In the lab, Ca3GeN (Pm-3m) shows a = 4.757 Å (diffraction). Calculations on antiperovskite Ca3GeN with PBEsol yield a length of lattice vector a of 4.755 Å, a density of 3.195 g/cm³ and a mean NN distance of 2.575 Å. In the lab, AlP (F-43m) shows a = 5.463 Å (298 K) and a density of 2.401 g/cm³ (zincblende). Calculations on zinc-blende aluminum phosphide with PBEsol yield a length of lattice vector a of 5.471 Å, a density of 2.351 g/cm³, a mean NN distance of 2.369 Å, a minimum distance from P to its nearest neighbors of 2.369 Å and a longest P bond length in the first coordination shell of 2.369 Å. Calculations on marcasite-type iron diphosphide (No. 58) with PBEsol yield an atomic volume of 12.3 Å³ per atom. With HSE06@PBE, we obtain for Li3As (P63/mmc) a calculated direct gap E_g,dir of 2.572 eV. With r2SCAN, we obtain for AlYN2 (No. 156) (-1.5% biaxial strain in the (0001) plane) a directionally averaged hole effective mass (harmonic mean) of 1.403 m0. With r2SCAN, we obtain for TiMoN2 (No. 187) a lowest zone-center optical phonon frequency (negative if imaginary) of 162.6 cm⁻¹, a ρ_ph(300 K) in the ab plane of 84.76 μΩ·cm, a c-axis resistivity due to electron-phonon scattering at 300 K of 131.4 μΩ·cm, an electron-phonon interaction constant lambda of 1.168 and an electronic mean free path ℓ at 300 K of 1.518 nm. With LDA, we obtain for AlBP2 (R3m) (+1% uniaxial strain along [11-20]) an atomic volume of 15.8 Å³ per atom. With PET-OMAD-S (machine-learned potential), we obtain for CdAg2Zr (No. 225) (remark: without LO-TO splitting) an ω_max(Γ) of 170 cm⁻¹. As measured, Al0.5In0.5P (alloy, F-43m) has a smallest direct gap of 2.69 eV (film, 5 K). Calculations on InAlP2 (P-4m2) (+1.6% uniaxial strain along [110]) with GW (G0W0@PBE) yield a calculated direct gap E_g,dir of 2.442 eV. Calculations on NaK3Br4 (No. 221) with PBEsol yield a density of 2.870 g/cm³, a mean NN distance of 3.216 Å, a length of lattice vector a of 6.432 Å, an average bond length from Na to its 6 closest atoms of 3.216 Å and an average bond length from K to its 6 closest atoms of 3.216 Å. With PET-OMAD-S (machine-learned potential), we obtain for Al4SbAs3 (No. 121) a heat of formation of -0.34 eV/atom. With r2SCAN, we obtain for GaB2P3 (No. 156) an atomic volume of 14.5 Å³ per atom. Calculations on MgAgP (F-43m) with PET-OMAD-S (machine-learned potential) yield a c11 of 68.61 GPa, a c12 of 82.06 GPa and a c44 of 22.33 GPa. With PBE, we obtain for SnInAg (No. 160) a heat of formation of 0.06 eV/atom. With PBEsol, we obtain for RuCoGa2 (P4/mmm) a heat of formation of -0.32 eV/atom. Calculations on GaScY2N4 (No. 166) with LDA yield a directionally averaged hole effective mass (harmonic mean) of 0.589 m0. As measured, unstrained Ga2Au (Fm-3m) has a resistivity of 13 μΩ cm (295 K, quoted from Jan et al.). With r2SCAN, we obtain for fluorite-type Ga2Au (on the lattice of AuAl2) an electrical resistivity at 300 K of 9.0 μΩ·cm. In experiments on unstrained AuIn2 (Fm-3m), the volume is 22.91 Å³/atom (diffraction). Calculations on AuIn2 (Fm-3m) (-3% biaxial strain in the (001) plane) with r2SCAN yield an atomic volume of 23.1 Å³ per atom. With PBEsol, we obtain for Al2CuAg (No. 156) an electrical resistivity at 300 K of 9.3 μΩ·cm. As measured, SnO2 (P42/mnm) has a C33 of 449.6 GPa (single crystal), a C44 of 103.7 GPa (single crystal) and a Poisson's ratio of 0.29 (single crystal, Voigt-Reuss-Hill average of ultrasonic elastic constants). Calculations on rutile tin dioxide (No. 136) with PBEsol yield a c33 of 405.9 GPa, a c44 of 89.66 GPa and a Hill-averaged Poisson ratio of 0.301. In experiments on AlCu2Ti (Fm-3m) at ambient pressure, the volume is 13.66 Å³/atom (diffraction). Calculations on L21 AlCu2Ti (at 4 GPa) with r2SCAN yield an atomic volume of 13.1 Å³ per atom. Experiment gives Zn2MgO3 (alloy, P63mc) a band gap of 3.99 eV (film, optical transmission). Calculations on Zn2MgO3 (No. 119) (+2% biaxial strain in the (100) plane) with GW (G0W0@PBE) yield a calculated direct gap E_g,dir of 2.780 eV. Calculations on MgCuP (P63/mmc) with PET-OMat-S (machine-learned potential) yield a VRH shear modulus G of 27.29 GPa, a modulus of elasticity (Hill average) of 74.21 GPa, a c11 of 175.9 GPa, a c12 of 110.3 GPa, a c13 of 36.71 GPa and a c33 of 119.2 GPa. With r2SCAN, we obtain for wurtzite lithium iodide (+4.5% shear strain between [11-20] and [0001]) (remark: doubtful: the cells may differ in a second way, such as a distortion that only some of them made, so their differences needn't come from the stated change) an E_strain of 1.673 meV atom⁻¹ and a τ_shear of 0.226 GPa.